Simulation summary

Compound, Space group, Functional, Result, experiment
Ni6SnSb, P4/mmm, r²SCAN, elastic constant (C11) 282 GPa; elastic constant (C12) 141 GPa; elastic constant (C13) 141 GPa; elastic constant (C33) 281 GPa; elastic constant (C44) 96.0 GPa; elastic constant (C66) 96.4 GPa, -
EuO, Fm-3m, r²SCAN, elastic constant (C11) 217 GPa; elastic constant (C12) 48.9 GPa; elastic constant (C44) 55.5 GPa, "C11 = 190 GPa (ultrasonic velocity), C12 = 42.5 GPa (single crystal, 78 K, ultrasonic velocities), C44 = 54 GPa (ultrasonic velocity)"
LaYMn2Si2C, Cm, r²SCAN, elastic constant (C44) 88.0 GPa; elastic constant (C55) 66.7 GPa; elastic constant (C66) 66.1 GPa; elastic constant (C15) 12.5 GPa; elastic constant (C25) -1.2 GPa; elastic constant (C35) -21.0 GPa, -
La2YMgFe, "P4/mmm, No. 123", r²SCAN, elastic constant (C11) 59.3 GPa; elastic constant (C12) 33.9 GPa; elastic constant (C13) 29.1 GPa; elastic constant (C33) 63.6 GPa; elastic constant (C44) 20.3 GPa; elastic constant (C66) 23.3 GPa, -
K2AuP, "Cmcm, No. 63", r2SCAN+rVV10, elastic constant (C44) 22.9 GPa; elastic constant (C55) 6.9 GPa; elastic constant (C66) 9.0 GPa, -
C8H4N2, "P21/c, No. 14", r2SCAN+rVV10, elastic constant (C46) 1.0 GPa, -
CaLaMnSnO6, P1, r2SCAN+U, elastic constant (C45) 1.0 GPa; elastic constant (C46) -2.4 GPa; elastic constant (C56) 2.2 GPa, -
TlFeMo2O8, "Pnma, No. 62", r2SCAN+U, elastic constant (C11) 48.6 GPa; elastic constant (C12) 30.4 GPa; elastic constant (C13) 5.5 GPa; elastic constant (C22) 110 GPa; elastic constant (C23) 9.4 GPa; elastic constant (C33) 40.7 GPa, -
Bi2ZnO4, "C2/m, No. 12", r²SCAN, elastic constant (C44) 29.1 GPa; elastic constant (C55) 47.9 GPa; elastic constant (C66) 14.8 GPa; elastic constant (C15) 2.1 GPa; elastic constant (C25) 5.6 GPa; elastic constant (C35) -16.3 GPa, -
Ag3SnSe2S2, "C2, No. 5", r2SCAN+rVV10, elastic constant (C44) 16.6 GPa; elastic constant (C55) 8.6 GPa; elastic constant (C66) 15.1 GPa; elastic constant (C15) -4.9 GPa; elastic constant (C25) -0.7 GPa; elastic constant (C35) 4.6 GPa, -
SrCa2LaS4, "P2/m, No. 10", r²SCAN, elastic constant (C46) 14.9 GPa, -
YSc2Ni9, "R-3m, No. 166", r²SCAN, elastic constant (C11) 256 GPa; elastic constant (C12) 121 GPa; elastic constant (C13) 103 GPa; elastic constant (C33) 287 GPa; elastic constant (C44) 64.3 GPa; elastic constant (C14) 13.1 GPa, -
SrY5Te6, "C2/m, No. 12", r2SCAN+rVV10, elastic constant (C46) 27.1 GPa, -
SbCl3, "Pnma, No. 62", r2SCAN+rVV10, elastic constant (C11) 14.1 GPa; elastic constant (C12) 7.9 GPa; elastic constant (C13) 9.4 GPa; elastic constant (C22) 23.0 GPa; elastic constant (C23) 4.4 GPa; elastic constant (C33) 18.1 GPa, -
Mn8Ge2B3, Pmmn, r²SCAN, elastic constant (C11) 239 GPa; elastic constant (C12) 58.2 GPa; elastic constant (C13) 79.3 GPa; elastic constant (C22) 251 GPa; elastic constant (C23) 58.8 GPa; elastic constant (C33) 234 GPa, -
BaSr2Au6, "P6/mmm, No. 191", r²SCAN, elastic constant (C11) 106 GPa; elastic constant (C12) 78.4 GPa; elastic constant (C13) 34.8 GPa; elastic constant (C33) 51.8 GPa; elastic constant (C44) 20.7 GPa, -